formula	symmetry	case	method	remark	result	measured
SnIn4S7	P-3m1	-	rVV10	without LO-TO splitting	highest optical phonon frequency at Γ 268 cm-1	-
zirconium(IV) selenide	R3̄m	under 1 GPa pressure	DFT (PBEsol)	doubtful: the gap is so narrow that the bands may be crossed or inverted	calculated minimum direct band gap 1.002 eV	ZrSe2 (P-3m1) at ambient pressure: smallest direct gap 1.61 eV
zinc-blende tin monocarbide	-	-	DFT (PBEsol)	-	calculated energy band gap 0.78 eV	-
MgCdSeTe	R3m	-	PET-OMat-S (machine-learned potential)	-	average volume per atom 31.6 Å3/atom	-
Zn₂BeMgS₄	P3m1	-	HSE06 hybrid DFT	without LO-TO splitting	highest optical phonon frequency at Γ 596 cm-1	-
AlScTe₃	P2₁/m	-	HSE06 hybrid DFT	-	calculated minimum direct band gap 1.785 eV; hole eff. mass (directional harmonic avg.) 0.966 m₀	-
SnY₂Se₄	C2/m	-	DFT-LDA	-	lowest optical phonon frequency at Γ (imaginary shown as negative) 53.85 cm-1	-
NaLi2Au3C6	R32	-	WC	doubtful: it includes the strain energy of another functional's geometry	energy of mixing ΔE_mix (reference states: LiAuC₂ and NaAuC₂, both in space group P6̄m2) 1.765 meV atom⁻¹	-
SnCu₂Te₃	Imm2	biaxial ε_∥ = +2%, (010) plane	HSE06 hybrid DFT	-	average volume per atom 29.8 Å3/atom	-
GaTiSc₂C	P4/mmm	-	r2SCAN meta-GGA	-	average volume per atom 16.5 Å3/atom	-
InPd₆Sb	P6̄m2	-	DFT (PBEsol)	-	average volume per atom 15.7 Å3/atom	-
AlPt₂Ta	P4/mmm	-	HISS	without LO-TO splitting	highest optical phonon frequency at Γ 311 cm-1	-